Calculated properties

PBE0 gives ScGaAlN3 (I4mm) (uniaxial strain ∥ [001]: +1.6%, transverse dimensions constant) a theoretical energy gap of 2.76 eV.
HSE06 gives NiCN2 (R-3m) ((0001) in-plane biaxial strain of -4.5%) a theoretical energy gap of 2.86 eV.
r2SCAN+rVV10 predicts that Ca5Se4Te (I4/m) has a theoretical energy gap of 2.29 eV.
HSE06 predicts that SnSe (I4/mmm) (at p = 2 GPa) has a theoretical energy gap of 0.00 eV. In the lab, SnSe (orthorhombic layered, Pnma) at ambient pressure shows a band gap of 0.98 eV (80 K, optical absorption).
DD-r2SCANH predicts that PdSe2I6 (P-1) (at 4 GPa) has a theoretical energy gap of 0.75 eV.
HISS predicts that Cd2Fe3Si (R-3m) has a theoretical energy gap of 0.00 eV.
M08-HX predicts that Sc2S2Te (Immm) (+4.5% biaxial strain in the (100) plane) has a theoretical energy gap of 3.71 eV.
HSEsol predicts that SbSeH (P-1) has a theoretical energy gap of 0.00 eV.
rev-vdW-DF2 gives BaPdInAl2 (I4mm) a theoretical energy gap of 0.00 eV.
HSE06 gives Cu5Ge (P2/m) a theoretical energy gap of 0.00 eV.
DD-r2SCANH predicts that CsBe4P3 (P4/mmm) has a theoretical energy gap of 1.77 eV.
GAM predicts that BaPtO3 (Cmcm) has a theoretical energy gap of 0.70 eV.
DD-RSH-CAM gives ScAlN2 (R3m) ((0001) in-plane biaxial strain of +2%) a theoretical energy gap of 4.57 eV.
LDA gives MgZn4SeTe4 (R3m) a theoretical energy gap of 0.84 eV.
HSE06 gives InAl5N4As2 (R3) ((0001) in-plane biaxial strain of +1.6%) a theoretical energy gap of 1.54 eV.
HSE06 gives monoclinic AlNbO4 (C2/m) ((001) in-plane biaxial strain of -1%) a theoretical energy gap of 5.14 eV.
optB88-vdW gives CuAu-ordered AlGaN2 (P-4m2) (1/1 SL) a theoretical energy gap of 3.03 eV.
HSE06 gives chalcopyrite BeGeN2 (+1.6% biaxial (100) strain at constant perpendicular cell length) a theoretical energy gap of 4.33 eV. Experimentally, unstrained BeGeN2 (Pmc21) has a band gap of 4.9 eV (powder, diffuse reflectance).
HSE06 gives LaO2 (Amm2) a theoretical energy gap of 4.09 eV.
HSEsol gives HfPt2Ga (P63/mmc) (constrained to the TiPt2Ga lattice) a theoretical energy gap of 0.00 eV.
HSE12s predicts that Cu2SnTe3 (Imm2) ((001) in-plane biaxial strain of +0.8%) (remark: doubtful) has a theoretical energy gap of 0.34 eV.
r2SCAN gives Cs2SnClBr5 (I4mm) a theoretical energy gap of 1.91 eV.
r2SCAN gives CSn3 (P3m1) a theoretical energy gap of 0.00 eV.
HSE06 gives Sr3V2O8 (R-3m) ((10-10) in-plane biaxial strain of +3%) a theoretical energy gap of 5.16 eV. In experiments on unstrained Sr3V2O8 (R-3m), the band gap is 3.75 eV (powder, UV-vis diffuse reflectance).